Computed values

trigonal Al6PAs2Sb3 (P3m1) by HSE06 → calculated band gap E_g 1.14 eV
tetragonal AuBiW2O8 (I-4) by r²SCAN → calculated band gap E_g 2.07 eV
rhombohedral In5AlSb6 (R3) by optB88-vdW → calculated band gap E_g 0.00 eV
orthorhombic Ge2SiN4 (Imma), -2.25% (001) biaxial strain by r²SCAN → calculated band gap E_g 2.81 eV
trigonal B3N2As (P3m1), 6 GPa by HISS → calculated band gap E_g 0.00 eV
cubic HfSe (F-43m) by HSE06 → calculated band gap E_g 0.00 eV
GaBNAs (P-6m2), at 1 GPa by PBEsol+D3(BJ) (remark: doubtful: it relaxed to a cell whose proportions differ from the given one's by over 8%) → calculated band gap E_g 0.00 eV
orthorhombic Ga3AlAs4 (Pmm2) by HSE06 → calculated band gap E_g 1.70 eV; vs experimental value: Ga0.75Al0.25As (alloy, F-43m): band gap = 1.81 eV (film, 300 K, direct, reflectivity)
tetragonal Na6S2Se (I4/mmm) by PBEsol+U → calculated band gap E_g 2.22 eV
cubic Rb2AuI (Fm-3m) by SCAN+rVV10 → calculated band gap E_g 3.39 eV
trigonal Zr6Sn2O (P-3m1) by LDA → calculated band gap E_g 0.00 eV
orthorhombic LaBrI2 (Cmcm), -1.5% (010) biaxial strain by rVV10 → calculated band gap E_g 2.01 eV
LuMn2Sb2 (P-3m1) by HSE06 → calculated band gap E_g 0.00 eV
tetragonal Zr2AgSi (P4/mmm), lattice parameters set to Zr2AgAl values by HSE06 → calculated band gap E_g 0.00 eV
rhombohedral Pb4Cd2SnTe7 (R3m) by vdW-DF (remark: doubtful: the gap is so narrow that the bands may be crossed or inverted) → calculated band gap E_g 0.09 eV
trigonal Ba3SrTa2O9 (P-3m1), -2% (0001) biaxial strain by HSE06 → calculated band gap E_g 4.95 eV
SrSnO3 (C2/m) by HISS → calculated band gap E_g 4.74 eV; vs experimental value: SrSnO3 (perovskite, Pnma): optical gap = 4.06 eV
monoclinic LaSc3Se4O4 (C2) by LDA → calculated band gap E_g 0.23 eV
B-V2O5, sheared by +4.5% between the [001] and [010] axes by evGW0@PBEsol → calculated band gap E_g 3.14 eV; vs experimental value: unstrained V2O5 (orthorhombic layered (Pmmn)): optical gap = 2.3 eV (single crystal, 300 K, transmission EELS)
tetragonal InGa4P3As2 (I-4m2) by mBEEF → calculated band gap E_g 1.21 eV
orthorhombic Al2ZrO5 (Cmcm) by evGW0@r²SCAN → calculated band gap E_g 7.47 eV
Sr4ZnIn (P4/mmm), -1.2% uniaxial strain along [001] by mBEEF → calculated band gap E_g 0.00 eV
tetragonal AgZn2InSe4 (I-42m), lattice parameters set to AgZn2InS4 values by HSE06 → calculated band gap E_g 1.89 eV
trigonal BaRh2O6 (P-31m) by PBEsol → calculated band gap E_g 0.00 eV
trigonal MgZnSe2 (P3m1), uniaxial [0001] strain of -1% by HSE06 → calculated band gap E_g 2.78 eV
orthorhombic SrNiSi3 (Fmm2) by HSE12s → calculated band gap E_g 0.00 eV
hexagonal PdCu5 (P-62m) by HSE03 → calculated band gap E_g 0.00 eV
rhombohedral SrMg2TeO6 (R-3), 2.5 GPa by r²SCAN+D4 → calculated band gap E_g 4.04 eV
monoclinic Mg3Nb2O8 (C2/m), uniaxial [001] strain of -3% by HISS → calculated band gap E_g 6.95 eV
MoNbS2Se2 (P-6m2), on the lattice of MoVS2Se2 by PBEsol → calculated band gap E_g 0.00 eV
orthorhombic BaRh2GeP (Fmm2) by BLYP → calculated band gap E_g 0.00 eV
V2MoO8 (Cmm2), -2% uniaxial strain along [001] by AK13 → calculated band gap E_g 1.25 eV